First-principles data

formula; symmetry; system; lab value; theory; result
Cu2S; I41/amd; +1.5% biaxial strain in the (001) plane; unstrained Cu2S (P43212): volume = 15.02 Å³/atom (diffraction); PET-MAD-S 1.6 (machine-learned potential); volume 15 A^3/atom
SrLa2P2Cl2; Cc; -0.5% biaxial strain in the (001) plane; -; GGA-PBEsol; volume 25 A^3/atom
ZrNbTi2Si4; Pmmm; -; -; LDA (VWN); mean density of states in a window of roughly ±0.2 eV centred on E_F 0.577 states/eV per atom
MgCu2; Fd-3m; -1.5% biaxial strain in the (111) plane; unstrained MgCu2 (Fd-3m): volume = 14.42 Å³/atom (diffraction); GGA-PBEsol; volume 14 A^3/atom